crystal & space group & theory & remark & result & expt. \\
\hline
Cs₂ZrCl₆ & Fm3̄m & r2SCAN+rVV10 & - & volume 30.5 Å3/atom & volume = 31.50 Å³/atom (diffraction) \\
FeAl & P4/mmm & r²SCAN & - & saturation magnetization 0.00 T; absolute value of the spin polarization at E_F 0.0 %; energy of the lowest non-ferromagnetic order relative to the ferromagnetic state -179 meV per magnetic atom & - \\
VCo₂B₄ & P4₂/mmc & r²SCAN & - & density ρ 6.56 g/cm3; energy relative to the most stable decomposition products -5 meV atom⁻¹; cohesive energy per atom 6.07 eV atom⁻¹; total DOS at the Fermi energy 0.32 per eV per atom & - \\
Fe₂CrO₄ & Imma & r2SCAN+U & - & density ρ 5.02 g/cm3 & - \\
RbLaO₂ & R3̄m & G0W0 from r2SCAN, before the exciton & - & calculated E_g (G0W0, no excitonic correction) 5.43 eV & - \\
SnICl & Pnma & r2SCAN+rVV10 & - & total magnetic moment per atom 0.00 Bohr magnetons per atom & - \\
KLuCl4 & P2/c & r2SCAN+rVV10 & - & E_form -2.52 eV atom⁻¹ & - \\
CsInSn₂Te₆ & P1 & HSEsol & - & E_form -0.45 eV atom⁻¹ & - \\
LaUO₄ & I4₁/a & GGA-PBE & - & density ρ 8.73 g/cm3; energy relative to the most stable decomposition products 53 meV atom⁻¹; cohesive energy per atom 7.20 eV atom⁻¹; total DOS at the Fermi energy 1.10 per eV per atom & - \\
FeNbV2O8 & P2 & r2SCAN+U & - & density ρ 5.07 g/cm3; energy relative to the most stable decomposition products 36 meV atom⁻¹ & - \\
γ-MnO(OH) & P21/c & GGA-PBE & - & density ρ 4.19 g/cm3; energy relative to the most stable decomposition products 7 meV atom⁻¹; cohesive energy per atom 4.52 eV atom⁻¹ & density = 4.32 g/cm³ (manganite, average for natural mineral samples) \\
Cu₂MnSc₂S₅ & P1 & the learned potential PET-OMATPES, at its own relaxed structure and not DFT's & - & MLIP-relaxed volume 18.70 Å3/atom; MLIP formation energy (MLIP-relaxed structures) -1.373 eV atom⁻¹; machine-learned force field energy above the hull of competing phases at MLFF-optimised geometries 30 meV atom⁻¹ & - \\
MnZnGe & P4/nmm & r²SCAN & the magnetic order is undecided & largest atomic magnetic moment 3.35 Bohr magnetons; saturation magnetization 0.00 T; absolute value of the spin polarization at E_F 0.0 %; energy of the lowest non-ferromagnetic order relative to the ferromagnetic state -2 meV per magnetic atom & - \\
Y₂PtAu₄In & R3m & r²SCAN & - & shear modulus 20 GPa; modulus of elasticity 57 GPa & - \\
Cs₅I₄Br & I4/m & HSE & - & total magnetic moment per atom 0.00 Bohr magnetons per atom & - \\
Ba3Ti2Tc2O11 & C2/m & r2SCAN+U & - & calculated electronic band gap 1.45 eV & - \\
Ca3PN & Pm-3m & r2SCAN+rVV10 & - & E_form -1.25 eV atom⁻¹ & - \\
AgAlS₂ & Pmn2₁ & HSE & - & volume 21.8 Å3/atom & AgAlS2 (P3m1): volume = 18.14 Å³/atom (diffraction) \\
LuPdSi & Pnma & GGA-PBE & - & E_form -0.96 eV atom⁻¹ & - \\
Rb₂Mo₈O₂₅ & C2/m & r2SCAN+rVV10 & - & total magnetic moment per atom 0.00 Bohr magnetons per atom & - \\
cubic FeSe₂ & - & HSE & - & calculated electronic band gap 1.58 eV & FeSe2 (orthorhombic, Pnnm): band gap = 1.0 eV \\
Co₅H₃ & C2/m & GGA-PBE & - & calculated electronic band gap 0.00 eV & - \\
MnRu₂Ga₂Ge₂ & I4₁ & r²SCAN & - & E_form -0.14 eV atom⁻¹ & - \\
FeCr₂O₇ & C2 & r2SCAN+U & - & density ρ 3.30 g/cm3; energy relative to the most stable decomposition products 49 meV atom⁻¹ & - \\